We ran PET-OMat-S (machine-learned potential) on CdHgBe2S4 [P3m1] (-0.75% uniaxial strain along [0001]) and found that its volume is 20.1 Å³ per atom.
When WSSe [P-6m2] (+1.5% biaxial strain in the (0001) plane) is calculated with GFN1-xTB (tight binding), the volume is 18.4 Å³ per atom.
We ran MACE-MPA-0 (machine-learned potential) on LiHTaNbO6 [R3] and found that its volume is 11.1 Å³ per atom.
When Ta2CS [R-3m] is calculated with PET-OMAD-S (machine-learned potential), the volume is 13.4 Å³ per atom.
When trigonal S2Se2TaW [P3m1, No. 156] (at 4 gigapascals) is calculated with DFT (LDA), the volume is 17.7 Å³ per atom.
We ran PET-MAD-S 1.6 (machine-learned potential) on hexagonal AlCu [P-6m2, No. 187] (-1% axial strain in the [1-100] direction) and found that its volume is 13.3 Å³ per atom. In the lab, unstrained AlCu (C2/m) shows a volume of 14.03 Å³/atom (diffraction).
We ran DFT-PBE on hexagonal Ge6Ta3V7 [P-62m, No. 189] (+4.5% biaxial strain parallel to (10-10)) and found that its volume is 15.9 Å³ per atom.
We ran DFT-PBEsol on ZnHgS2 [P-4m2] and found that its volume is 22.2 Å³ per atom.
We ran PET-MAD-S 1.6 (machine-learned potential) on monoclinic IrPtSi2 [P21/m, No. 11] (+1.5% biaxial strain parallel to (100)) and found that its volume is 15.1 Å³ per atom.
When cubic AlBTi3 [Pm-3m, No. 221] is calculated with MACE-MPA-0 (machine-learned potential), the volume is 15.1 Å³ per atom.
When 9R Li (+2% axial strain in the [0001] direction) is calculated with DFT-PBEsol, the volume is 20.3 Å³ per atom. In the lab, unstrained Li (R-3m) shows a volume of 21.06 Å³/atom (20 K, diffraction).
We ran PW91 on cubic AlNi2W [Fm-3m, No. 225] and found that its volume is 12.9 Å³ per atom.
When rhombohedral AsGa5Sb4 [R3m, No. 160] is calculated with PET-OMat-S (machine-learned potential), the volume is 28.8 Å³ per atom.
When fluorite O2Zr is calculated with SevenNet-0+D3(BJ) (machine-learned potential), the volume is 11.2 Å³ per atom. Measurements on it find a volume of 10.99 Å³/atom (diffraction).
When orthorhombic Ga4La2NiPd [Amm2, No. 38] (-0.5% axial strain in the [010] direction) is calculated with revPBE, the volume is 21.5 Å³ per atom.
When Cu6ZnBi [Pmm2] (-1% biaxial strain in the (010) plane) is calculated with DFT-PBE, the volume is 14.5 Å³ per atom.
We ran DFT-PBEsol on Pb3HfNb2O9 [Cmmm] (-2.4% biaxial strain in the (001) plane) and found that its volume is 13.0 Å³ per atom.
We ran DFT-PBEsol on orthorhombic AlGaP2Pt10 [Pmmm, No. 47] and found that its volume is 14.8 Å³ per atom.
We ran Stillinger-Weber (force field) on CdHgZnTe3 [Imm2] (-1.5% biaxial strain in the (001) plane) and found that its volume is 31.5 Å³ per atom.
When orthorhombic N6Nb2Ti3W [Cmmm, No. 65] is calculated with DFT-PBEsol, the volume is 9.8 Å³ per atom.
When Mg3ZnSe4 [P-43m] is calculated with AM05, the volume is 25.7 Å³ per atom.
When orthorhombic GaRu [Pnma, No. 62] is calculated with DFT-r2SCAN, the volume is 14.7 Å³ per atom. In the lab, GaRu (Pm-3m) shows a volume of 13.64 Å³/atom (diffraction).
We ran DFT (LDA) on cubic GeNi [Pm-3m, No. 221] and found that its volume is 12.2 Å³ per atom. When GeNi (Pnma) is measured, the volume is 13.40 Å³/atom (diffraction).
When orthorhombic HfO3SeZr [Pmm2, No. 25] is calculated with vdW-DF-C09, the volume is 15.5 Å³ per atom.
We ran DFT-PBEsol on tetragonal Al2CuTa [I-4m2, No. 119] and found that its volume is 14.8 Å³ per atom.
We ran r2SCAN+D3(BJ) on rhombohedral AsI3 [R-3, No. 148] (at 1.5 gigapascals) and found that its volume is 34.5 Å³ per atom. As measured, AsI3 (R-3) at ambient pressure has a volume of 40.19 Å³/atom (diffraction).
When tetragonal HfO6RuSn2 [P4/mmm, No. 123] (at 16 gigapascals) is calculated with SevenNet-l3i5 (machine-learned potential), the volume is 12.3 Å³ per atom.
We ran DFT-PBEsol on hexagonal InN2Sc [P-6m2, No. 187] (+2.4% axial strain in the [0001] direction) and found that its volume is 14.1 Å³ per atom.
We ran PET-MAD-S 1.6 (machine-learned potential) on AgNiAsCl [R3m] (-1.5% biaxial strain in the (0001) plane) and found that its volume is 17.7 Å³ per atom.
When cubic Laves phase Al2Lu is calculated with DFT-PBEsol, the volume is 18.9 Å³ per atom.
We ran DFT-PBEsol on β-Ga2O3 [C2/m] and found that its volume is 10.6 Å³ per atom. In experiments on it, the volume is 10.44 Å³/atom (273 K, diffraction).
We ran EAM (force field) on orthorhombic Ag2Mg [Cmcm, No. 63] (at 4 gigapascals) and found that its volume is 17.8 Å³ per atom.